Computed values

## rocksalt TaC(0 0 1), 11.2 Å thick layer
WC results
work function: 3.72 eV
experiment: work function 4.3 eV ((001) face, experiment quoted from Aizawa)

## Ga<sub>2</sub>AlAs<sub>3</sub> [P3m1, no. 156], Ga<sub>Al</sub><sup>×</sup> defect, 24-atom supercell, elemental reference states
PBE results
defect formation energy: 0.28 eV

## YPtCu4 [F-43m]
PBEsol results
density of states within about 0.4 eV of the Fermi level: 0.485 states/eV per atom

## YOCl [P4/nmm, no. 129]
HSE06@PBE results
calculated smallest direct gap: 6.437 eV